{"formula": "huntite-type LaFe3B4O12", "case": "biaxially strained by +0.75% in the (0001) plane", "xc": "rSCAN", "remark": "not the ground state; doubtful", "electron effective mass [electron masses]": 7.25}
{"formula": "β-CsCl", "case": "external pressure of 1.5 GPa", "xc": "DFT (PBEsol)", "volume [Å³ per atom]": 37.9, "experiment": "CsCl (Fm-3m) at ambient pressure: volume 43.24 Å³/atom (diffraction)"}
{"formula": "rhombohedral CrMnPt2Cd2", "sg": "R3m, no. 160", "xc": "PET-OMat-S (machine-learned potential)", "remark": "not the ground state", "formation energy [eV per atom]": 0.12}
{"formula": "hexagonal Sr5Co5In", "sg": "P-6m2, no. 187", "xc": "DFT (PBE)", "volume [Å³ per atom]": 25.9}
{"formula": "rhombohedral LaBiIn2O6", "sg": "R32, no. 155", "xc": "DFT (PBE)", "theoretical band gap [eV]": 1.98}
{"formula": "monoclinic Ge2Sc2S2Te3", "sg": "Cm, no. 8", "xc": "r2SCAN meta-GGA", "volume [Å³ per atom]": 26.4}
{"formula": "GaS", "case": "two-dimensional crystal", "xc": "revPBE+D3(BJ)", "remark": "without LO-TO splitting", "highest zone-center phonon [cm⁻¹]": 371}
{"formula": "orthorhombic In4PNSb2", "sg": "Pmm2, no. 25", "xc": "PET-OMat-S (machine-learned potential)", "bulk modulus [GPa]": 52}
{"formula": "SnSi3", "sg": "P-3m1", "case": "-1.5% biaxial strain in the (10-10) plane", "xc": "DFT (PBEsol)", "remark": "without LO-TO splitting", "highest zone-center phonon [cm⁻¹]": 481}
{"formula": "tetragonal ordered AlSb0.5As0.5", "sg": "P-4m2, no. 115", "xc": "DFT (PBE)", "elastic constant C13 [GPa]": 41.20, "elastic constant C33 [GPa]": 88.08, "elastic constant C44 [GPa]": 42.26, "Poisson's ratio (Hill average)": 0.254, "Vickers hardness (empirical estimate) [GPa]": 5.065, "longitudinal speed of sound in a polycrystal [km/s]": 5.106}
{"formula": "trigonal Sn5C", "sg": "P3m1, no. 156", "xc": "DFT-LDA", "density of states within about 0.2 eV of the Fermi level [states/eV per atom]": 0.300}
{"formula": "cubic ZrO2", "sg": "Fm-3m", "xc": "PBE0", "theoretical smallest direct gap [eV]": 6.135, "experiment": "ZrO2 (monoclinic, P21/c): smallest direct gap 5.3 eV (electron energy loss spectroscopy)"}